Computed values

- LiCu2P2 in I4/mmm: rev-vdW-DF2 average volume per atom 14 Å³/atom [experiment: volume 14.43 Å³/atom (diffraction)]
- L12 AuPd3 in Pm-3m: PET-OMAD-S (machine-learned potential) average volume per atom 15 Å³/atom
- Cd2SSe in P-4m2, tetragonal, -1% uniaxial strain along [001]: rev-vdW-DF2 electron effective mass m* 0.07 m_0
- antifluorite Li2Se in Fm-3m: PBE+SOC computed smallest valence-to-conduction band gap at the same k-point 3.478 eV
- defect chalcopyrite cadmium thiogallate: PBEsol bulk modulus B 41 GPa
- AlBAs2 in P-4m2: PBEsol density 4.319 g/cm^3, mean nearest-neighbour (NN) spacing 2.216 Å, a-axis length 3.647 Å, cell length c 5.423 Å, average distance from the As site to its 4 nearest neighbors 2.279 Å
- face-centered cubic technetium: r2SCAN N(E) within ~0.2 eV of EF 1.040 states/eV per atom, Fermi velocity averaged over the Fermi surface 7.074 10⁵ m/s, Voigt–Reuss–Hill shear modulus 143.8 GPa, Hill-averaged Young's modulus 374.8 GPa, second-order elastic constant C11 454.2 GPa, second-order elastic constant C12 249.9 GPa [experiment: Tc (hcp, P63/mmc): shear modulus 124 GPa (polycrystal, 78 K), Young's modulus 318 GPa (polycrystal, 298 K)]
- LiBeP in P4/nmm, tetragonal: PET-OMat-S (machine-learned potential) κl,avg (300 K) 8.370 W m⁻¹ K⁻¹, κL perpendicular to c at room temperature 10.17 W m⁻¹ K⁻¹, c-axis component of the lattice thermal conductivity tensor at room temperature 4.765 W m⁻¹ K⁻¹, directionally averaged lattice thermal conductivity at room temperature without isotope scattering 8.480 W m⁻¹ K⁻¹
- iridium dioxide (IrO2) in P42/mnm, tetragonal, -2.4% biaxial strain in the (001) plane: PBEsol N(E) within ~0.2 eV of EF 0.441 states/eV per atom, polarization-averaged intraband plasma energy 4.056 eV, ab-plane unscreened plasma frequency 4.316 eV, ωp ∥ c 3.479 eV, product of resistivity and electron mean free path, averaged over directions 11.65 10⁻¹⁶ Ω m², basal-plane ρλ 10.68 10⁻¹⁶ Ω m²
- CuPt-ordered InGaAs2: HSE06 computed bandgap 0.5 eV [experiment: Ga0.5In0.5As (alloy, F-43m): band gap 0.72 eV (polycrystal, 300 K, direct, n = 5e16 to 2.5e18 cm-3, photoconductivity)]
- w-boron nitride in P63mc, hexagonal, -0.8% biaxial strain in the (11-20) plane: PBE+D2 electron effective mass m* 0.41 m_0
- zinc-blende InP in F-43m, -2% uniaxial strain along [111]: GW (G₀W₀@PBE) computed bandgap 1.1 eV [experiment: InP (F-43m): band gap 1.3 eV (p-type)]
- zinc blende boron arsenide, +3.6% uniaxial strain along [111]: GW (G₀W₀@PBE) computed smallest valence-to-conduction band gap at the same k-point 3.384 eV [experiment: unstrained BAs (F-43m): smallest direct gap 4.12 eV (298 K, ellipsometry)]
- HfSiC2 in R3m, rhombohedral: PBE (remark: doubtful) electron effective mass m* 0.67 m_0
- AlB2-type ScB2 in P6/mmm: PBE+SOC average volume per atom 10 Å³/atom [experiment: volume 10.08 Å³/atom (diffraction)]
- B1 lanthanum antimonide: r2SCAN density 6.124 g/cm^3, mean nearest-neighbour (NN) spacing 3.282 Å, a-axis length 6.563 Å, average distance from the Sb site to its 6 nearest neighbors 3.282 Å [experiment: a = 6.49 Å (powder, X-ray diffraction)]